First-principles data

ZrPtSi [No. 216] by HSE => calculated Eg 1.94 eV
zincblende gallium arsenide, ε_biax = +3% in the (001) plane, all other strains zero by optB88-vdW => calculated Eg 0.00 eV [experiment: unstrained GaAs (zincblende, F-43m): band gap = 1.42 eV (298 K)]
zinc chloride (ZnCl₂), sheet by GGA-PBE => calculated Eg 4.47 eV
ScCuS₂ [No. 156], -2.4% axial strain in the [0001] direction by PBEsol0 => calculated Eg 2.53 eV [experiment: unstrained ScCuS2 (P3m1): band gap = 2.05 eV (powder, diffuse reflection spectroscopy)]